cubic WO3 in Pm-3m, #221, (001) in-plane biaxial strain of -1% by DFT-PBE => volume 13.5 Å³/atom [measured: unstrained WO3 (P21/c): volume = 13.24 Å³/atom (diffraction)]
tetragonal ReWO6 in P4/mmm, #123 by DFT-PBE => volume 13.9 Å³/atom
orthorhombic PtZrGe2 in Pmn2_1, #31, (010) in-plane biaxial strain of +1.2% by DFT-PBEsol => volume 17.5 Å³/atom
1T-NbTe2 in P-3m1, -1.5% biaxial strain in the (0001) plane by PBE+D3(BJ) => volume 24.7 Å³/atom [measured: unstrained NbTe2 (C2/m): volume = 26.20 Å³/atom (diffraction)]
monoclinic MoWS4 in Pm, #6, (001) in-plane biaxial strain of -2.4% by PBE+D3(BJ) => volume 17.2 Å³/atom
rhombohedral AlGaIn2Se6 in R3, #146, +2.25% [0001] uniaxial strain by SevenNet-l3i5 (machine-learned potential) => volume 24.5 Å³/atom
tetragonal SnMo2HfO8 in P-4m2, #115 by DFT-PBE => volume 10.7 Å³/atom
monoclinic Al4SbPAs2 in Pm, #6 by DFT-PBE => volume 24.5 Å³/atom
rhombohedral ZnPbSe2 in R-3m, #166, at a pressure of 1 GPa by DFT (r2SCAN) => volume 23.4 Å³/atom
monoclinic HgCd3Te4 in Cm, #8, (100) in-plane biaxial strain of +1% by DFT-PBEsol => volume 34.7 Å³/atom
hexagonal MoSeTe in P-6m2, #187, (0001) in-plane biaxial strain of -1% by PET-OMat-S+D3(BJ) (machine-learned potential) => volume 21.5 Å³/atom
SiPt in I-4m2 by PET-OMAD-S (machine-learned potential) => volume 15.3 Å³/atom [measured: SiPt (Pnma): volume = 14.79 Å³/atom (diffraction)]
trigonal Ge3N4 in P31c, #159, (11-20) in-plane biaxial strain of +3% by CHGNet 0.3.0 (machine-learned potential) => volume 13.1 Å³/atom
Ga6P5As in P3m1, +1% biaxial strain in the (0001) plane by PET-OMAD-S (machine-learned potential) => volume 20.9 Å³/atom
orthorhombic NbTiZr2N4 in Pmmm, #47 by AM05 => volume 11.0 Å³/atom
orthorhombic Ti2HfPb3O9 in Cmmm, #65 by DFT-PBE => volume 13.2 Å³/atom